PET-OMat-S (machine-learned potential) gives Sr₂NiO₃I (P4/nmm, #129) an elastic constant C11 of 62.74 GPa, an elastic constant C12 of 29.33 GPa, an elastic constant C13 of -6.83 GPa, an elastic constant C33 of -9.02 GPa and an elastic constant C44 of -1.49 GPa.
EAM (force field) predicts that ZrPt6Al (P4/mmm) has a shear modulus (Hill average) of 29.23 GPa, a Young's modulus (Hill average) of 83.34 GPa, an elastic constant C11 of 209.7 GPa, an elastic constant C12 of 176.6 GPa, an elastic constant C13 of 171.3 GPa and an elastic constant C33 of 219.8 GPa.
HSE03 predicts that GdPd₂Si₂ (I4/mmm, #139) has a density of states within about 0.2 eV of the Fermi level of 0.378 states/eV per atom, a spin polarisation near the Fermi level of -6.33 % and a largest spin moment on one atom of 7.102 μB.
HSE06 predicts that RbK2Cu3P2 (R-3m) (+1.5% uniaxial strain along [11-20]) has a computed band gap of 2.05 eV.
PBEsol predicts that cubic lanthanum indate has a volume of 14.0 Å³/atom. Measurements on LaInO3 (Pnma) find a volume of 13.97 Å³/atom (295 K, diffraction).
PET-OMAD-S (machine-learned potential) gives Hf₅VC₆ (C2/m, #12) a volume of 11.6 Å³/atom.
SOGGA gives ordered Cu₂Cd₀.₅Hg₀.₅SnTe₄ (Amm2, #38) a volume of 29.1 Å³/atom.
PBEsol predicts that In₄Al₂NAs₅ (P3m1, #156) has a reflectance at 589 nm of 35.56 %, a refractive index at 589 nm of 3.872, an extinction coefficient at 589 nm of 0.548, a refractive index at 193 nm of 1.240 and an extinction coefficient at 193 nm of 2.355.
r2SCAN gives lead zirconate (R3̄, #148) (+1% uniaxial strain along [0001]) a computed band gap of 3.31 eV.
PBEsol predicts that Sc₄SiSe₂S (Cmmm, #65) has a volume of 19.1 Å³/atom.
r2SCAN predicts that LiFeHfSnO6 (R3) (remark: not the ground state) has a net magnetic moment of 0.50 μB/atom.
EAM (force field) predicts that Co₂Cu (I4/mcm, #140) (remark: without LO-TO splitting) has a highest zone-center phonon frequency of 392 cm-1.
HSE06 predicts that ε-bismuth oxide (Pccn, #56) (-3.6% biaxial strain in the (001) plane, other dimensions held) has a computed band gap of 2.95 eV. As measured, unstrained Bi2O3 (phase not stated) has a band gap of 2.8 eV (300 K, direct).
PBEsol predicts that TaSi₇C₃Ge₅ (R3m, #160) has a density of states within about 0.4 eV of the Fermi level of 0.245 states/eV per atom.
DD-r2SCANH predicts that alpha-O (C2/m) (started as C2/c) has a largest spin moment on one atom of 0.869 μB.
PBEsol gives Zr₂O (P3̄m1, #164) a volume of 15.7 Å³/atom.